{"compound": "orthorhombic BrCl2Li2Rb", "space_group": "Immm", "system": "-1.6% [010] uniaxial strain", "method": "N12-SX", "average electron effective mass [m_0]": 0.41}
{"compound": "hexagonal Al3Hf2Ru", "space_group": "P63/mmc", "method": "HSE06", "elastic constant C33 [GPa]": 303.0, "elastic constant C44 [GPa]": 118.4, "Poisson's ratio (Voigt–Reuss–Hill average)": 0.254, "vL (polycrystal) [km/s]": 5.570, "transverse sound velocity vt of the polycrystalline aggregate [km/s]": 3.200, "Debye characteristic temperature from elastic data [K]": 414.0}
{"compound": "rhombohedral Ge4Si", "space_group": "R-3m", "system": "-1% biaxial strain parallel to (11-20)", "method": "HSE06", "calculated minimum direct energy gap [eV]": 0.961, "expt.": "Si0.2Ge0.8 (hexagonal (lonsdaleite, 2H) random alloy, P63/mmc): band gap 0.57 eV (nanostructure, 4 K, photoluminescence)"}
{"compound": "tetragonal Ge2Si", "space_group": "I4/mmm", "system": "I4/mmm starting geometry", "method": "HSE06", "calculated electronic band gap [eV]": 0.00}
{"compound": "trigonal Cd6SSe3Te2", "space_group": "P3m1", "method": "r²SCAN", "formation energy from the elements [eV/atom]": -0.55}
{"compound": "rhombohedral BiPb2Se6Ti", "space_group": "R-3", "method": "PET-OMat-S (machine-learned potential)", "elastic constant C44 [GPa]": 19.68, "Poisson's ratio (Voigt–Reuss–Hill average)": 0.340, "vL (polycrystal) [km/s]": 2.861, "transverse sound velocity vt of the polycrystalline aggregate [km/s]": 1.410, "Debye characteristic temperature from elastic data [K]": 153.2}
{"compound": "orthorhombic HfN5NbZr3", "space_group": "Imm2", "system": "[001], [010] shear strain component = +2.25%", "method": "PET-OMat-S (machine-learned potential)", "total energy per atom referenced to zero strain [meV per atom]": 1.506, "τ_shear [GPa]": 1.822}
{"compound": "Ge2SeTe", "system": "sheet, -1.5% uniaxial strain along a shortest lattice vector", "method": "PBEsol", "transverse in-plane strain ε_trans [%]": 0.991}
{"compound": "BaNiS2O8", "space_group": "R-3", "system": "on the lattice of BaNiSe2O8", "method": "LDA", "largest local spin magnetic moment μ_spin [μ_B]": 1.623}
{"compound": "orthorhombic Br4Na2Zn", "space_group": "Cmmm", "system": "+2% biaxial strain parallel to (001)", "method": "GLLB-SC", "remark": "doubtful", "directionally averaged hole effective mass (harmonic mean) [m_0]": 1.366}
{"compound": "cubic F6MgRb2Zn", "space_group": "Fm-3m", "method": "PBEsol", "remark": "without LO-TO splitting", "top zone-centre optical mode [cm-1]": 476}
{"compound": "rhombohedral COSe", "space_group": "R3m", "method": "HSE06+D3", "cell volume per atom [Å3/atom]": 25.7}